Simulation summary

crystal & space group & case & theory & remark & top optical phonon [cm-1] & experimental value \\
\hline
CrSn2 & I4/mmm & - & PBEsol & without LO-TO splitting & 220 & - \\
GaInAu2SeTe3 & P1, #1 & external pressure of 6 GPa & PET-OMat-S (machine-learned potential) & without LO-TO splitting & 243 & - \\
MgNb2O6 & P21/c & - & r2SCAN & without LO-TO splitting & 865 & MgNb2O6 (Pbcn): highest zone-centre phonon 906.8 cm⁻¹ (powder, doped, Raman) \\
CsRbCd2P2 & P4mm & -0.8% biaxial strain in the (001) plane & r2SCAN & without LO-TO splitting & 250 & - \\
CrLi2OCl5 & Cm, #8 & - & PBEsol & without LO-TO splitting & 1079 & - \\
L12 CdPt3 & - & - & GAM & without LO-TO splitting & 189 & - \\
SnGaAg2Sr & I4mm, #107 & - & PBEsol & without LO-TO splitting & 183 & - \\
Bi2GaAu3 & I4/mmm, #139 & - & PBEsol & without LO-TO splitting & 201 & - \\
HfCu2P2 & P-3m1, #164 & - & PBEsol & without LO-TO splitting & 357 & - \\
tetrarooseveltite (BiAsO4) & - & - & SevenNet-l3i5 (machine-learned potential) & without LO-TO splitting & 749 & - \\
ZnN6 & C2 & -2.4% biaxial strain in the (001) plane, other dimensions held & r2SCAN & without LO-TO splitting & 2239 & - \\
Lu2AsBi & R-3m, #166 & +1.2% (0001) biaxial strain & PBEsol & without LO-TO splitting & 165 & - \\
Zn5Cd2BeTe8 & R3m, #160 & - & MACE-MPA-0 (machine-learned potential) & without LO-TO splitting & 464 & - \\
B3PAsSb & Imm2, #44 & external pressure of 6 GPa & r2SCAN & without LO-TO splitting & 762 & - \\
InRuSr2O6 & Fm-3m, #225 & using the Sr2RuAlO6 cell parameters & r2SCAN & without LO-TO splitting & 1023 & - \\
Ga3InAs2Sb2 & R3m, #160 & +1.5% (11-20) biaxial strain & PBEsol & without LO-TO splitting & 242 & - \\